First-principles data

Compound; Space group; Case; lab value; Theory; Remark; Highest zone-center phonon [cm⁻¹]
HfSnO4; P21/c; +3% uniaxial strain along [001]; -; PBEsol; without LO-TO splitting; 755
LaAl2GaO6; No. 146; in the unit cell of InAl2GaO6; -; MACE-MPA-0 (machine-learned potential); without LO-TO splitting; 790
HfSnSSe3; No. 156; under 3 GPa; -; PBE+D3(BJ); without LO-TO splitting; 332
GeSSe; P-3m1; -; -; PBE+D3(BJ); without LO-TO splitting; 375
WTe2; -; freestanding sheet, in-plane strain: +1%, biaxial; -; MACE-MPA-0 (machine-learned potential); without LO-TO splitting; 232
L12 MgAg3; No. 221; +1.5% (001) biaxial strain, out-of-plane dimension fixed; -; MACE-MPA-0 (machine-learned potential); without LO-TO splitting; 186
Li3SbTe3S; R3m; -; -; PBEsol; without LO-TO splitting; 401
NbO; No. 221; -2% (001) biaxial strain; -; PBEsol; without LO-TO splitting; 587
ScInO3; No. 140; -; -; SevenNet-l3i5 (machine-learned potential); without LO-TO splitting; 930
zeta-Fe2N-type W2C; -; +0.8% strain applied along the [001] axis; -; PET-OMat-S (machine-learned potential); without LO-TO splitting; 707
TiNbCN; No. 156; -; -; PET-OMat-S (machine-learned potential); without LO-TO splitting; 660
Co4HfZrSi4; No. 12; -; -; MACE-MPA-0 (machine-learned potential); without LO-TO splitting; 470
zinc-blende GaAs; -; -1.5% (001) biaxial strain; unstrained GaAs (F-43m): highest zone-centre phonon = 267.5 cm⁻¹ (zone-centre TO phonon); GFN1-xTB (tight binding); without LO-TO splitting; 219
wurtzite InSb; No. 186; -; InSb (F-43m): highest zone-centre phonon = 184.8 cm⁻¹; PET-MAD-S 1.6 (machine-learned potential); without LO-TO splitting; 176
CV2; No. 164; -; -; MACE-MPA-0 (machine-learned potential); without LO-TO splitting; 558
ordered TiS1.75Se0.25; No. 160; -; -; PBE; without LO-TO splitting; 370
ReSTe; No. 216; -; -; SevenNet-0 (machine-learned potential); without LO-TO splitting; 393
4H-Ge; -; +1% (0001) biaxial strain; unstrained Ge (diamond type, Fd-3m): highest zone-centre phonon = 301 cm⁻¹ (Raman scattering); Tersoff (force field); without LO-TO splitting; 327
hexagonal Na3Sb; P63/mmc; +2.4% biaxial strain in the (11-20) plane, other dimensions held; -; PBEsol; without LO-TO splitting; 191
GaAlN2; P3m1; -1.5% biaxial strain in the (0001) plane; -; PBEsol; without LO-TO splitting; 713
Mg2HfSnO6; No. 123; -; -; SevenNet-0 (machine-learned potential); without LO-TO splitting; 840
TiWAl6; No. 123; -1.6% (001) biaxial strain; -; PET-OMAD-S (machine-learned potential); without LO-TO splitting; 387
ordered W0.5Mo0.5Te2; -; freestanding sheet; -; Stillinger-Weber (force field); without LO-TO splitting; 315
KNi2Se2; I4/mmm; +1% biaxial strain in the (001) plane; -; PBEsol; without LO-TO splitting; 230